* Sr2FeAuO6 (R-3, rhombohedral): HSE06 (remark: not the ground state) computed E_g 1.33 eV
* MgAcReO6(11-20) slab (P312, trigonal), 10.5 Å slab: HSE06 computed E_g 2.04 eV
* MgFe6Ge4, (0001)-oriented film, ≈13-Å-thick layer with the outermost Ge substituted by Si, indices in the ordered crystal's lattice basis: HSE06 computed E_g 0.00 eV
* AuAsTe (C2/m), (001) surface, 13.1 Å film: SCAN+rVV10 computed E_g 0.00 eV
* BaMnFeAs2(1 0 0) slab (I-4m2, tetragonal), 7.9 Å slab: HSE03 computed E_g 0.00 eV
* scheelite-type cesium pertechnetate(0 0 1) slab, 7.0 Å slab: PBEsol computed E_g 3.74 eV
* KAgSe(1 0 0) slab (P4/nmm, tetragonal), 13.3 Å slab: HSEsol computed E_g 1.35 eV
* stishovite (SiO2) (P42/mnm): HSE06@PBE computed E_g 7.51 eV; vs measured: optical gap 8.75 eV (single crystal, 290 K, optical absorption threshold)
* AgBS2, (100)-oriented film, ≈13-Å-thick layer with the outermost S substituted by O, indices in the ordered crystal's lattice basis: HISS computed E_g 2.77 eV
* TiTa5 (P21/m, monoclinic): r2SCAN+D3(BJ) computed E_g 0.00 eV
* KCaBrI2 (P21/m, monoclinic): HISS+SOC computed E_g 5.20 eV
* Ti2RuSi2(1 0 0) slab (P4/mbm, tetragonal), 9.2 Å slab: PBEsol computed E_g 0.00 eV
* Ti2SbTe2 (R-3m, rhombohedral), 2D form, 1-layer-thick film: PBEsol+DMFT computed E_g 0.00 eV
* FePt2Ni(1 0 0) slab (I-4m2, tetragonal), 5.6 Å slab: HSE06 computed E_g 0.00 eV
* ScO2 (scandium dioxide) (C2/m, monoclinic): HISS computed E_g 6.17 eV
* ScPt2In(1 1 0) slab (P4/mmm, tetragonal), 7.3 Å slab: HSE06 computed E_g 0.00 eV
* YCuP (P-6m2, hexagonal): LDA computed E_g 0.00 eV
* Ag2CdGeTe4 (I-4, tetragonal): HSE06 computed E_g 0.86 eV
* Ni3Au2CuSn6 (P-31m), (11-20) surface, 7.0 Å film: HSE06 computed E_g 0.00 eV
* FrKCl2(11-20) slab (R-3m, rhombohedral), 11.7 Å slab: HSE06 computed E_g 5.13 eV
* Ta2VW3 (P4/mmm, tetragonal): r2SCAN+SOC computed E_g 0.00 eV
* BaPt4In6 (I-42m), (001) surface, 10.0 Å film: HSE06 computed E_g 0.00 eV
* WRh8 (I4/mmm, tetragonal): r2SCAN-L computed E_g 0.00 eV
* Hf2CrSi2(1 0 0) slab (P4/mbm, tetragonal), 16.0 Å slab: PBEsol computed E_g 0.00 eV